DFT results

## Ni$_3$Pt (0 1 0) (space group C2/m, monoclinic), 7.8 Å film
PBEsol results
theoretical band gap: 0.0 eV

## WGeSi (space group Fmm2, orthorhombic)
HSE06 results
theoretical band gap: 0.0 eV

## B3 aluminum phosphide
evGW0@r²SCAN results
theoretical band gap: 2.5 eV
lab value: band gap = 2.45 eV (zincblende, 298 K, indirect)

## Mg$_2$STe (1 1 0) (space group I$\bar{4}$2d, tetragonal), 4.3 Å film
HISS results
theoretical band gap: 4.2 eV

## RhFe$_2$Zr$_3$ (1 0 1) (space group P4/mmm, tetragonal), 12.0 Å film
HSE06 results
theoretical band gap: 0.0 eV

## NiAs-type niobium monosulfide
r²SCAN+D3(BJ)-ATM results
theoretical band gap: 0.0 eV

## Zn$_3$Cd$_2$S$_5$ (1 0 0) (space group C2, monoclinic), 17.6 Å film
r2SCAN results
theoretical band gap: 1.5 eV

## Ni$_2$Sc$_3$Mg$_2$ (1 1 0) (space group Cmmm, orthorhombic), 7.2 Å film
PBEsol results
theoretical band gap: 0.0 eV

## Bi$_2$SbTe (11$\bar{2}$0) (space group R$\bar{3}$m, rhombohedral), 11.5 Å film
LDA results
theoretical band gap: 0.0 eV

## Sn$_2$In$_3$PdCa$_3$ (space group P$\bar{6}$2m, hexagonal)
HSE03 results
theoretical band gap: 0.0 eV

## Co$_6$FeMn$_5$ (0 1 0) (space group Cmmm, orthorhombic), 17.9 Å film
HSE06 results
theoretical band gap: 0.0 eV

## Sn2InSbSe5 (space group Cmc21), sheet, 2 layers
HSE06 results
theoretical band gap: 1.3 eV

## Al$_2$In$_3$P$_5$ (1 1 0) (space group C2/m, monoclinic), 14.1 Å film
HSE06 results
theoretical band gap: 0.0 eV
lab value: Al2In3P5 (alloy, P63mc): band gap = 2.23 eV (nanostructure, 300 K, photoluminescence)

## Al$_6$Ni (space group R$\bar{3}$, rhombohedral)
WC results
theoretical band gap: 0.0 eV

## Ru$_2$TbP$_2$ (space group I4/mmm, tetragonal)
HISS results
theoretical band gap: 0.0 eV

## CsCl-type AlY (1 1 0), 10.1 Å film
HSE06 results
theoretical band gap: 0.0 eV

## Nb2WS6 (space group C2/m), sheet, 1 layer
HSE06+D3(BJ) results
theoretical band gap: 0.0 eV

## ScAgGa (space group Immm), (100) surface, 8.9 Å film
PBEsol results
theoretical band gap: 0.0 eV

## Pt4Au (space group I4/m), (110) surface, 13.3 Å film
HSE06 results
theoretical band gap: 0.0 eV

## W$_2$SiN (space group P2, monoclinic)
PBEsol results
theoretical band gap: 0.0 eV

## NiTe (space group R3m), sheet, 3 layers
HSE06+D3(BJ) results
theoretical band gap: 0.0 eV

## Ta$_2$Zr (10$\bar{1}$0) (space group P6$_3$/mmc, hexagonal), 9.6 Å film
HSE06 results
theoretical band gap: 0.0 eV

## Sn$_2$TaS$_3$Te$_3$ (space group Cm, monoclinic)
HSE06+D3(BJ) results
theoretical band gap: 0.0 eV

## Sb$_2$AsS$_2$ (space group C2/m, monoclinic)
HSE06+D3(BJ) results
theoretical band gap: 0.6 eV

## Ir$_4$TiSc$_3$ (1 1 0) (space group P4/mmm, tetragonal), 6.6 Å film
HISS results
theoretical band gap: 0.0 eV

## BiAu$_2$Pt$_2$Ba$_2$AsSb$_2$ (space group Pm, monoclinic)
LDA results
theoretical band gap: 0.0 eV

## calcium pyrovanadate (Ca$_2$V$_2$O$_7$) (space group C2/m, monoclinic)
HSE06 results
theoretical band gap: 4.9 eV
lab value: Ca2V2O7 (P-1): band gap = 2.67 eV (powder, UV-visible absorption edge)

## Ca4AuSnN2 (space group Amm2), (010) surface, 3.5 Å film
HSE06 results
theoretical band gap: 0.0 eV

## HgAg$_2$SiOSe$_3$ (space group Cm, monoclinic)
M06-SX results
theoretical band gap: 1.3 eV

## ThCr2Si2-type LaCo2P2 (space group I4/mmm), (101) surface, 7.1 Å film
PBEsol results
theoretical band gap: 0.0 eV
lab value: bulk LaCo2P2 (I4/mmm): band gap = 0 eV (a metal, no gap)

## gadolinium ditelluride (GdTe$_2$) (space group P4/nmm, tetragonal), (1 0 0) surface plane, 8.8 Å film
HSE06 results
theoretical band gap: 0.8 eV

## GaNb$_4$C$_2$P (11$\bar{2}$0) (space group P$\bar{6}$m2, hexagonal), 6.4 Å film
r2SCAN results
theoretical band gap: 0.0 eV